[r2SCAN+rVV10] GaIrV in P-62m, (10-10) surface, 18.6 Å thin film: calculated E_g = 0.00 eV
[AM05] Hg3CdSeS3 in R3m: calculated E_g = 0.00 eV
[HSE] In2Pt2Sr in C2/m, (010) surface, 8.8 Å thin film: calculated E_g = 0.00 eV
[r²SCAN] Nb8TaTi2 in C2/m: calculated E_g = 0.00 eV
[HSE] Al2IrLa in R3m, (11-20) surface, 8.7 Å thin film: calculated E_g = 0.00 eV
[HSE] AlInPSb in P3m1, (11-20) surface, 4.2 Å thin film: calculated E_g = 2.28 eV
[HSE] Pd2ZnIn2, (100) film, about 10 Å thick (on the ordered crystal's own axes), with Sn for the outermost In: calculated E_g = 0.00 eV
[HSEsol] TaCo8 in I4/mmm: calculated E_g = 0.00 eV
[r2SCANh] Sn2Ir2Ti2LiNa in P-4m2: calculated E_g = 1.78 eV
[HSE] Cu3Ir in R-3m, (11-20) surface, 7.8 Å thin film: calculated E_g = 0.00 eV
[r²SCAN] Zr2Ga in I4/mcm: calculated E_g = 0.00 eV; vs measured: band gap = 0 eV (C16, a metal, no gap)
[HSE12s] Fe2CoPdNi2, (100) film, about 11 Å thick (on the ordered crystal's own axes), with Au for the outermost Ni: calculated E_g = 0.00 eV
[EV93] Fe6CoNi5Pt2 in Amm2: calculated E_g = 0.00 eV
[PBEsol+SOC] Ru2GdB2 in Fddd, (010) surface, 4.4 Å thin film: calculated E_g = 0.00 eV
[HSEsol] Ti5Se4 in I4/m, (001) surface, 6.9 Å thin film: calculated E_g = 0.00 eV
[DD-PBE0] CaO2 in Pa-3: calculated E_g = 7.17 eV
[HSE] MgBaS2, (001)-oriented film, around 9 Å in thickness, indices relative to the ordered structure's axes, outermost Ba exchanged for Ca: calculated E_g = 3.21 eV
[r2SCAN+SOC] Cu7Ag3 in P4mm: calculated E_g = 0.00 eV
[HSE] HfH2Se2 in C2/m, (010) surface, 11.4 Å thin film: calculated E_g = 1.71 eV
[HISS] In8Au in I4/mmm, (100) surface, 4.9 Å thin film: calculated E_g = 0.00 eV
[r2SCAN+SOC] Hf3RuPd2 in P4/mmm, (110) surface, 9.0 Å film: calculated E_g = 0.00 eV
[HISS] PdLaGeN in P4/nmm, (100) surface, 7.9 Å thin film: calculated E_g = 0.00 eV
[r²SCAN] TiZrGe in P-62m, (10-10) surface, 6.1 Å thin film: calculated E_g = 0.00 eV
[HSE] In3Ir in Pnma: calculated E_g = 0.00 eV; vs measured: In3Ir (P42/mnm): band gap = 0 eV (metallic, no gap)
[HSE] Na2SrO2 in P-3m1: calculated E_g = 4.26 eV
[GGA-PBEsol] InAl3Mo2Sc in Fmm2: calculated E_g = 0.00 eV
[GGA-PBEsol] InRh2Fe in Fm-3m: calculated E_g = 0.00 eV
[HISS] RhIrLaAs2 in P4/nmm, (100) surface, 4.3 Å thin film: calculated E_g = 0.00 eV
[GGA-PBEsol] Al3IrTa2 in P63/mmc, (10-10) surface, 4.4 Å thin film: calculated E_g = 0.00 eV
[HISS] InZnPS in R3m, (11-20) surface, 12.0 Å thin film: calculated E_g = 2.67 eV
[r2SCAN+SOC] SnAu3Mg2Sr3 in Amm2: calculated E_g = 0.00 eV
[HSE] V3B2 in P4/mbm, (101) surface, 6.6 Å thin film: calculated E_g = 0.00 eV; vs measured: bulk V3B2 (P4/mbm): band gap = 0 eV (metallic, no gap)